Simulation summary

Calculations on a (110)-oriented monoclinic La3NSeTe surface [P2_1/m] (film thickness 3.8 Å) with PBEsol yield a γ_surf of 0.74 J m-2. With r²SCAN, we obtain for Ca on the K site in cubic HfK2O6Ta [Fm-3m] (1 of 8 replaced) a substitution energy of -4.43 eV. Calculations on Se on the Te site (next to 3 Ge and 3 Sc) in a sheet of GeScTe3 (1 of 12 replaced) with N12 (remark: doubtful: it includes the strain energy of another functional's geometry) yield a substitution energy of -0.58 eV. Calculations on Zr on the Nb site in tetragonal AsClNbO5Rb [P4/nmm] (1 of 4 replaced) with vdW-DF-cx yield a cell spin magnetic moment of 1 μ_B and a largest local magnetic moment (spin contribution) of 0.476 μ_B. With r2SCAN+rVV10, we obtain for a (001)-oriented monoclinic CoNb2Si2 surface [C2/m] (film thickness 15.9 Å) a γ_surf of 2.70 J m-2. Calculations on a neutral Au-on-Pt antisite (site 1 of 2) in monoclinic AuPt4Zn10 [C2/m] (45-atom supercell, elemental reference states) with PBEsol yield a defect formation enthalpy ΔHf of 0.55 eV. Calculations on half-Heusler NiSbSc with r²SCAN yield a unit-cell parameter a of 6.084 Å, a D_calc of 6.649 g cm⁻³, a mean nearest-neighbor separation of 2.634 Å and a min. internuclear distance of 2.634 Å. In experiments on NiSbSc (F-43m), a = 6.07 Å (X-ray diffraction). Calculations on monoclinic Bi4SeTe5 [C2/m] with PBEsol yield a formation energy from the elements of -0.15 eV atom⁻¹. With HSE06, we obtain for Ga on the Sn site in monoclinic Si7Sn [P2_1/m] (1 of 8 replaced) an electronic DOS in a window of about ±0.4 eV centered on the Fermi energy of 0.093 states/eV per atom. Calculations on a neutral vacancy on the La sublattice (site 1 of 2) in orthorhombic AlLaZn [Imm2] (24-atom supercell, elemental reference states) with PBEsol yield a defect formation enthalpy ΔHf of 2.65 eV. Calculations on Si on the As site (site 6 of 6) in monoclinic Al7As6P [Cm] (1 of 18 replaced) with PBEsol yield a substitution energy of 2.16 eV. Calculations on Ca on the K site (14-fold site) in tetragonal IK5O2Pd [P4/mmm] (1 of 20 replaced) with MACE-MPA-0 (machine-learned potential) yield a substitution energy of -0.78 eV.